Crystal  Symmetry  Case  Theory  Remark  Result  expt.
wolframite-type ScNbO4  P2/c  +2% biaxial strain in the (001) plane  DFT (PBEsol)  -  calculated bandgap 3.51 eV  unstrained ScNbO4 (monoclinic wolframite-type, P2/c): band gap = 4.8 eV (powder, UV-vis diffuse reflectance)
thortveitite-type O7Sc2Si2  -  +1% uniaxial strain along [001]  rigid-ion Morse (force field)  -  V/N 11.7 Å^3/atom  unstrained O7Sc2Si2 (C2/m): volume = 11.47 Å³/atom (diffraction)
AlLi2O4Sc  No. 121  -  DFT (PBEsol)  doubtful: two programs disagree under PBEsol  average electron effective mass 0.75 m_e  -
AsB4InSb4  No. 160  -  PET-OMat-S (machine-learned potential)  -  frequency of the lowest Γ-point optical mode (negative values denote imaginary frequencies) 24.82 cm^-1  -